DFT results

HSE06 hybrid DFT run on Al₄Hf₂La in I4/mmm, tetragonal finished: E_f = -0.41 eV/atom
HSE06 hybrid DFT run on Al₄CuIr₂Ni in Cmmm, orthorhombic finished: lowest ω_opt(Γ) (< 0 if imaginary) = 70.67 cm-1
r2SCAN meta-GGA run on Mg2Zn3S4Se in Imm2 finished: E_f = -1.21 eV/atom
vdW-DF-C09 run on F₆OsRb in R3̄m, rhombohedral finished: max. atomic spin moment m_s = 2.014 μ_B
HSE06 hybrid DFT run on Ti3RuCoCu in P4mm finished: mean atomic volume = 13.8 Å3/atom
SCAN run on MnSe2 in P63/mmc (remark: not the ground state; doubtful: it includes the strain energy of another functional's geometry) finished: E_f = -0.49 eV/atom [measured: MnSe2 (Pa-3): formation enthalpy = -180.5 kJ/mol (298 K)]
r²SCAN+rVV10 run on magnesium hexafluorostannate (MgSnF₆) in R3̄, rhombohedral finished: mean atomic volume = 12.7 Å3/atom
r2SCAN meta-GGA run on Li₂S₄SiZn in Pmn2₁, orthorhombic finished: mean atomic volume = 19.3 Å3/atom
GGA-PBEsol run on BaO₆SrZr₂ in R3, rhombohedral finished: S-wave velocity of the polycrystalline material = 2.927 km s⁻¹, Debye temperature from elastic constants = 393.2 K
HSE06 hybrid DFT run on Ba₂CaS₄Sr in P2/m, monoclinic, +1.5% strain applied along the [100] axis finished: lattice parameter along the a axis = 7.624 angstrom, unit-cell parameter b = 4.324 angstrom, c = 7.514 angstrom, density ρ = 3.775 g/cm^3, mean NN distance = 3.027 angstrom, minimum first-shell coordination distance d_min of S = 2.969 angstrom
GGA-PBEsol run on AgCu₂Se₄V in P4̄2m, tetragonal (remark: doubtful) finished: mean electronic dielectric constant ε_∞ = 8.225, isotropically averaged refractive index n(λ → ∞) = 2.868
N12-SX run on C₂CoY in Amm2, orthorhombic finished: N(E) within ~0.2 eV of E_F = 0.175 states/eV per atom, mean Fermi speed = 3.234 10⁵ m/s
GGA-PBEsol run on Hg₂SeTe₃Zn₂ in P3m1, trigonal, -2.4% (101̄0) biaxial strain finished: lowest ω_opt(Γ) (< 0 if imaginary) = 16.95 cm-1
HSE06+D3(BJ) run on Pt₂S₅SeZr in P3m1, trigonal finished: theoretical E_g (direct) = 1.447 eV, hole eff. mass (directional harmonic avg.) = 0.613 m0
SCAN run on AlB2-type zirconium diboride, +0.5% (101̄0) biaxial strain finished: mean atomic volume = 10.3 Å3/atom [measured: unstrained ZrB2 (P6/mmm): volume = 10.18 Å³/atom (diffraction)]
BEEF-vdW run on AuCaSbSr in F4̄3m, cubic (remark: without LO-TO splitting) finished: ω_max(Γ) = 139 cm-1
DFT-LDA run on Al₂Ba in Fd3̄m, cubic finished: N(E) within ~0.2 eV of E_F = 0.562 states/eV per atom
r2SCAN meta-GGA run on Ba₃BrPbSbSe₂ in Immm, orthorhombic (remark: doubtful: the cell and its end members may not have kept one structure) finished: E_mix (ref. Ba₄SbSe₂Br and Pb₄SbSe₂Br, both I4/mmm) = 8.347 meV/atom
HSE06 hybrid DFT run on Ni₂Ti in Fd3̄m, cubic finished: E_f = -0.22 eV/atom
HSE03 run on BiMn₂Rh₂Sb in P4̄m2, tetragonal finished: theoretical energy gap = 0.00 eV
MACE-MPA-0 (machine-learned potential) run on Al₆Sc₂Y in P6/mmm, hexagonal (remark: without LO-TO splitting) finished: ω_max(Γ) = 391 cm-1
GGA-PBEsol run on La₆MnN₂Zn in I4/mmm, tetragonal, +2.4% (110) biaxial strain finished: ε_zz (z normal to the (110) plane) = -1.920 %
PBEsol+D3 run on ordered ZnS₀.₂₅Te₀.₇₅ in I4̄2m, tetragonal finished: E_f = -0.35 eV/atom
r2SCAN meta-GGA run on TeO3 in R-3c, -0.8% biaxial strain in the (10-10) plane finished: mean atomic volume = 11.4 Å3/atom [measured: unstrained TeO3 (R-3c): volume = 11.27 Å³/atom (diffraction)]